Calculated properties

According to HSE06, Ba2CaBi2 in Ibam has a calculated band gap of 1.09 eV.

At the HSE06 level, Se1 Si1 in C2, No. 5 shows a calculated band gap of 0.36 eV.

At the r²SCAN level, Co2 Pd1 in Fd-3m, No. 227 shows a calculated band gap of 0.00 eV.

At the HSE06 level, Ag3 Cl1 Cr1 O4 in P4/nmm, No. 129 shows a calculated band gap of 2.28 eV.

At the HSE06 level, Dy2 Sb1 Te6 Tl3 in C2/m, No. 12 (remark: 4f levels left out) shows a calculated band gap of 0.67 eV.

At the r²SCAN level, Ag2GeSbS4 in Pmn21 shows a calculated band gap of 0.00 eV.

At the HSE06 level, Ni1 O3 Yb1 in P21/c, No. 14 shows a calculated band gap of 1.09 eV.

According to HSE06, As2 Ca2 K1 Rb1 in P4mm, No. 99 has a calculated band gap of 2.07 eV.

In experiments on Au2 Si2 U1 (I4/mmm), the band gap is 0 eV (a metal, no gap). According to HSE06, Au2 Si2 U1 in I4/mmm, No. 139 has a calculated band gap of 0.00 eV.

According to HSE06, Cu1 Gd1 Se1 Sr1 Te2 in Cmcm, No. 63 has a calculated band gap of 1.24 eV.

Measurements on As4 Ba2 Fe2 O1 Ti2 (I4/mmm) find a band gap of 0 eV (a metal, no gap). At the HSE06 level, As4 Ba2 Fe2 O1 Ti2 in I4/mmm, No. 139 shows a calculated band gap of 0.00 eV.

At the r2SCAN+rVV10 level, Ba2CeS4 in Pbam shows a calculated band gap of 1.39 eV.

According to r²SCAN, Cu1 Pd1 Sn2 in P21/m, No. 11 has a calculated band gap of 0.00 eV.

According to HSE06, C5H9N2O4P in P21, No. 4 has a calculated band gap of 4.08 eV.

At the HSE06 level, K2ThO3 in C2/m shows a calculated band gap of 5.27 eV.

At the HSE06 level, Cu1 I1 La1 P1 in R-3m, No. 166 shows a calculated band gap of 1.43 eV.